DFT results

LaYBiSc₃O₉ (No. 8); SevenNet-0+D3(BJ) (machine-learned potential); cell volume per atom 13 Å³ per atom
CaNi₄Ge₆ (No. 121); r²SCAN; cell volume per atom 16 Å³ per atom
KPtF₆ (No. 148); GGA-PBEsol; cell volume per atom 15 Å³ per atom
Ta₅W₄Co (No. 123); GGA-PBEsol; cell volume per atom 16 Å³ per atom
HfZrSn₂S₈ (No. 12); GGA-PBEsol; cell volume per atom 23 Å³ per atom
Pb₃STe₂ (No. 12); PET-MAD-S 1.6 (machine-learned potential); cell volume per atom 32 Å³ per atom
ScNiSn (No. 216); GGA-PBEsol; cell volume per atom 19 Å³ per atom; vs experiment: ScNiSn (Pnma): volume 18.03 Å³/atom (diffraction)
Cu₂AlS₃ (No. 8); HSE; cell volume per atom 18 Å³ per atom
TaW2Mo5 (I4/mmm); HSE; cell volume per atom 16 Å³ per atom
V₄AgAuS₈ (No. 8); r²SCAN; cell volume per atom 19 Å³ per atom
Ba₂Zr₃O₈ (No. 12); r2SCAN+rVV10; cell volume per atom 16 Å³ per atom
VCr₅ (No. 65); GGA-PBEsol; cell volume per atom 11 Å³ per atom
Mg₄La₂PtCu (No. 38); PET-OMAD-S (machine-learned potential); cell volume per atom 23 Å³ per atom
InGa₃N₂Sb₂ (No. 160); r2SCAN+D4; cell volume per atom 20 Å³ per atom
SrAuP (I41md); r2SCAN+D3(BJ); cell volume per atom 23 Å³ per atom
HfZr₅GaSb₂ (No. 38); r2SCAN+D3(BJ)-ATM; cell volume per atom 22 Å³ per atom
Sn₂Ge₈SeS₅Te₄ (No. 38); GGA-PBEsol; cell volume per atom 24 Å³ per atom
Pd₂Cu₂InSn (No. 107); r²SCAN; cell volume per atom 17 Å³ per atom
SrCuMnSe₃ (No. 11); GGA-PBEsol; cell volume per atom 21 Å³ per atom
AuN₂Te (No. 2); rev-vdW-DF2; cell volume per atom 27 Å³ per atom
Sc2Ni4Pt4ZnAu (Pmm2); PET-OMat-S (machine-learned potential); cell volume per atom 15 Å³ per atom
TaV₃Cr₂Co₂ (No. 107); r²SCAN (remark: doubtful); cell volume per atom 13 Å³ per atom
Mo2W6Cr (Immm); r²SCAN; cell volume per atom 15 Å³ per atom
SnGe (Cm); GFN1-xTB (tight binding); cell volume per atom 28 Å³ per atom
NbPtS₂TeSe (No. 1); rev-vdW-DF2 (remark: doubtful: it relaxed to a cell whose proportions differ from the given one's by over 8%); cell volume per atom 22 Å³ per atom
Ta₃V₃CrGa (No. 146); GGA-PBEsol; cell volume per atom 15 Å³ per atom
LaCuS2 (P3m1); r2SCAN+rVV10; cell volume per atom 22 Å³ per atom; vs experiment: LaCuS2 (P21/c): volume 20.86 Å³/atom (diffraction)
TaNi5PdAl (P4/mmm); r²SCAN; cell volume per atom 12 Å³ per atom
TlInAl₂Po₄ (No. 97); HSE; cell volume per atom 33 Å³ per atom
RhAsP (No. 4); r²SCAN; cell volume per atom 16 Å³ per atom
Hf3ZrCo4Ni4Zn4 (P-43m); r2SCAN+rVV10; cell volume per atom 13 Å³ per atom
Nb; LDA; cell volume per atom 17 Å³ per atom; vs experiment: volume 17.98 Å³/atom (diffraction)